{"compound": "CZGeSe", "space_group": "Fmm2, orthorhombic", "method": "DFT-PBEsol", "volume [Å3/atom]": 21.5, "expt.": "Cu2ZnGeSe4 (I-42m): volume = 21.73 Å³/atom (diffraction)"}
{"compound": "Pb7S5Se2", "space_group": "C2/m", "method": "PET-MAD-S 1.6 (machine-learned potential)", "volume [Å3/atom]": 27.5}
{"compound": "MgHg5S2Te4", "space_group": "P3m1", "method": "TM", "volume [Å3/atom]": 31.4}
{"compound": "Rh₄Zr₄SbAs₃", "space_group": "P4̄3m, cubic", "method": "DFT (r2SCAN)", "volume [Å3/atom]": 19.2}
{"compound": "SiCl₃", "space_group": "R3̄, rhombohedral", "system": "under 0.5 GPa", "method": "DFT (LDA)", "volume [Å3/atom]": 24.6}
{"compound": "WRh3", "space_group": "P63/mmc", "method": "r²SCAN+rVV10", "volume [Å3/atom]": 13.9, "expt.": "volume = 14.00 Å³/atom (diffraction)"}
{"compound": "ZnPdLa₂Sb₂O₂", "space_group": "P4̄m2, tetragonal", "method": "DFT-PBEsol", "volume [Å3/atom]": 20.5}
{"compound": "BiMg₅Ga₂", "space_group": "I4/mmm, tetragonal", "system": "(001) biaxial strain, ε = -0.8%", "method": "DFT-PBEsol", "volume [Å3/atom]": 21.3}
{"compound": "FeGaCu₂O₄", "space_group": "P6̄m2, hexagonal", "method": "DFT (r2SCAN)", "volume [Å3/atom]": 11.1}
{"compound": "W₂MoS₄Se₂", "space_group": "P3̄m1, trigonal", "method": "rev-vdW-DF2", "volume [Å3/atom]": 18.6}
{"compound": "V₂HfC₂", "space_group": "Immm, orthorhombic", "method": "DFT-PBEsol", "volume [Å3/atom]": 11.8}
{"compound": "PdCoIr₂Si₂", "space_group": "P3m1, trigonal", "system": "(0001) biaxial strain, ε = -1%", "method": "DFT (r2SCAN)", "volume [Å3/atom]": 13.1}